DFT results

With PBE, we obtain for CsCuZrTe3 (space group Cmcm, no. 63) an E_form of -0.82 eV atom⁻¹.
With r2SCAN+rVV10, we obtain for strontium bromoiodide (SrIBr) (space group P2_1/c, no. 14) an E_form of -2.16 eV atom⁻¹.
Calculations on Ru2TiSb (space group I4/mmm, no. 139) with r²SCAN yield an E_form of -0.47 eV atom⁻¹.
With HSE06, we obtain for Ba2ZrTiO6 (space group P4mm, no. 99) an E_form of -3.32 eV atom⁻¹.
With HSE06, we obtain for TlCdF3 (space group Pm-3m) an E_form of -2.11 eV atom⁻¹.
With r²SCAN, we obtain for Sr2YTaO6 (space group R-3) an E_form of -3.47 eV atom⁻¹.
Calculations on LiMn4GaSe6 (space group P6_3, no. 173) with r²SCAN yield an E_form of -0.97 eV atom⁻¹.
With r2SCAN+U, we obtain for Mg5V3O8 (space group P2, no. 3) an E_form of -2.70 eV atom⁻¹.
With PBE, we obtain for α-cristobalite silicon dioxide (space group P4_12_12, no. 92) an E_form of -2.78 eV atom⁻¹. In the lab, SiO2 (P41212) shows a formation enthalpy of -908.3 kJ/mol (298 K).
Calculations on disilyl telluride (Si2H6Te) (space group Pnn2, no. 34) with r2SCAN+rVV10 yield an E_form of -0.01 eV atom⁻¹.
Calculations on MnSn (space group P6_3/mmc, no. 194) with r²SCAN yield an E_form of 0.01 eV atom⁻¹.
Calculations on Ti2TaCo6Ge3 (space group I4/mmm, no. 139) with r²SCAN yield an E_form of -0.42 eV atom⁻¹.